DFT results

In the lab, Ba2GaSe4 (P21/c) shows a = 13.239, b = 6.431, c = 20.643 Å (single crystal, single-crystal X-ray diffraction, on the paper's own axes). At the DFT-PBEsol level, Ba2GaSe4 (#14) shows a lattice constant a of 13.130 Å, a lattice constant b of 6.399 Å, a lattice constant c of 20.411 Å and a cell angle β of 104.28 degrees.
As measured, BaI2 (Pnma) has a formation enthalpy of -602 kJ/mol, or -2.08 eV/atom (298 K). According to HSEsol, orthorhombic BaI2 has an energy of formation of -2.04 eV per atom.
As measured, GdPd3 (Pm-3m) has a = 4.08 Å (diffraction). According to r2SCAN0, GdPd3 (#221) has a lattice constant a of 4.105 Å.
According to DFT-r2SCAN, CsYCdSe3 (Cmcm) has an energy of formation of -1.61 eV per atom.